Calculated properties

[r2SCAN+D3(BJ)] TaAsI [P-6m2]: density = 8.912 g/cm³, mean distance to the nearest neighbour = 2.686 Å, lattice constant a = 3.609 Å, lattice constant c = 25.30 Å, mean distance from the As site to its first shell of neighbours = 2.649 Å
[GGA-PBEsol] Mg2CdZn3O6 [P3m1], +2.4% biaxial strain parallel to (11-20): calculated band gap = 1.06 eV
[GGA-PBEsol] cesium hexabromostannate (Cs2SnBr6) [Fm-3m], using the Cs2SnI6 cell parameters: mean distance to the nearest neighbour = 2.958 Å, mean distance from the Br site to its first shell of neighbours = 2.634 Å
[GGA-PBE] TaNbO5 [Pmm2], -1% biaxial strain parallel to (001): electron effective mass = 0.59 m_e
[GFN1-xTB (tight binding)] molybdenum diselenide (MoSe2), two-dimensional structure, -1.5% equibiaxial in-plane strain (remark: without LO-TO splitting): highest zone-center phonon = 308 cm-1
[Tersoff (force field)] SiGe [P63/mmc], uniaxial strain ε = +2.4% along [11-20]: energy relative to the unstrained cell = 5.473 meV/atom, uniaxial stress, positive in tension = 3.450 GPa
[PBE+D3(BJ)] VHfSSe3 [P3m1], AFM, alternating (10-10) planes (remark: doubtful): largest spin moment on one atom = 0.070 μB
[GGA-PBE] tin monoxide (SnO), two-dimensional structure, +1.6% equibiaxial in-plane strain: electron affinity = 2.88 eV
[PET-MAD-S 1.6 (machine-learned potential)] wurtzite magnesium sulfide [P63mc]: volume = 22.7 Å³/atom [measured: MgS (Fm-3m): volume 17.61 Å³/atom (diffraction)]
[r²SCAN] metacinnabar (mercury sulfide): volume = 26.3 Å³/atom [measured: volume 25.05 Å³/atom (diffraction)]
[rev-vdW-DF2] MoReTe4 [C2/m], +2.4% axial strain along [010] at fixed cross-section: mean distance to the nearest neighbour = 2.707 Å, shortest distance from Re to its first shell of neighbours = 2.666 Å, longest distance from Re to its first shell of neighbours = 3.090 Å
[rev-vdW-DF2] CdI2-type iron(II) iodide, -3% biaxial strain parallel to (0001): volume = 28.7 Å³/atom
[r²SCAN] Fe3MnSiO7 [P63]: magnetic moment = 0.00 μB/atom
[GGA-PBEsol] CuScW2O8 [P2]: calculated smallest direct gap = 1.008 eV
[HSE06@PBE] MgZnO2 [P4/mmm]: calculated band gap = 3.48 eV [measured: Mg0.5Zn0.5O (alloy): band gap 4.5 eV (film)]
[MACE-MPA-0 (machine-learned potential)] KBiTiO4 [P4/nmm]: volume = 14.5 Å³/atom